According to r²SCAN+D3(BJ)-ATM+SOC, IrInS4 (P2/m) has an energy of formation of -0.6 eV per atom.
At the HISS level, trigonal CV2 (P-3m1, trigonal) (+1.2% uniaxial deformation along [0001]) shows a volume of 10 Å³ per atom. As measured, unstrained CV2 (Pbcn) has a volume of 10.99 Å³/atom (diffraction).
According to optB86b-vdW, orthorhombic intermetallic HfMnCoPt (Pmmm, orthorhombic) ((001) biaxial strain, ε = -1%) has a density of states within about 0.2 eV of the Fermi level of 0.630 states/eV per atom, a mean Fermi velocity of 3.693 10⁵ m/s, a spin polarisation near the Fermi level of -65.32 % and a largest spin moment on one atom of 3.031 μB.
At the PBEsol level, hexagonal Pd2B (palladium boride) (P63/mmc, hexagonal) shows an energy of formation of -0.2 eV per atom.
According to MACE-MPA-0 (machine-learned potential), orthorhombic indium orthotantalate (Pnc2, orthorhombic) has an energy relative to the P2/c order of 34.56 meV/atom.
According to PBEsol, tetragonal intermetallic CrAuPd6 (P4/mmm, tetragonal) (remark: not the ground state) has an elastic constant C13 of 172.1 GPa, an elastic constant C33 of 227.5 GPa, an elastic constant C44 of 86.53 GPa, a largest spin moment on one atom of 2.650 μB, a Poisson's ratio (Hill average) of 0.362 and a longitudinal speed of sound in a polycrystal of 4.646 km/s.
According to HSE06+D3, hexagonal CHF3 (P63, hexagonal) (external pressure of 8 GPa) has a volume of 9 Å³ per atom.
At the HSE06 level, tetragonal CdPb4S5 (cadmium lead sulfide) (I4/mmm, tetragonal) shows a theoretical band gap of 1.2 eV.
At the PBEsol level, rhombohedral Al7As3Bi4 (R3m, rhombohedral) shows an energy of formation of -0.1 eV per atom.
At the rigid-ion Morse (force field) level, cubic strontium titanium oxide ((111) biaxial strain, ε = +2.4%) shows an energy relative to the unstrained cell of 15.49 meV/atom and a mean in-plane stress, positive in tension of 8.213 GPa.
At the LDA level, trigonal intermetallic MnCo3Ga2 (P-3m1, trigonal) (external pressure of 1.5 GPa) shows a density of states within about 0.4 eV of the Fermi level of 0.709 states/eV per atom, a spin polarisation near the Fermi level of 37.08 % and a largest spin moment on one atom of 2.698 μB.
At the r2SCAN level, orthorhombic Ba3Ti2O7 (barium titanium oxide) (Imm2, orthorhombic) (remark: doubtful) shows a hole mass (harmonic mean over directions) of 6.165 m_e.
At the r²SCAN+rVV10 level, monoclinic Al3AsSeS2 (Cm, monoclinic) shows an energy of formation of -0.4 eV per atom.
According to r2SCAN, hexagonal CaZnSi (calcium zinc silicide) (P63/mmc, hexagonal) has a lattice constant a of 4.197 Å, a lattice constant c of 8.293 Å, a density of 3.505 g/cm³, a mean distance to the nearest neighbour of 2.679 Å, a shortest distance from Zn to its first shell of neighbours of 2.423 Å and a longest distance from Zn to its first shell of neighbours of 2.423 Å.
According to r²SCAN+D3(BJ), trigonal Sn3S3Se2Te (P3m1, trigonal) ((0001) biaxial strain, ε = +1.6%) has an energy relative to the unstrained cell of 5.062 meV/atom and a mean in-plane stress, positive in tension of 1.857 GPa.
According to PBEsol, monoclinic La4ScSbSe2 (P2/m, monoclinic) has a bulk modulus of 53 GPa.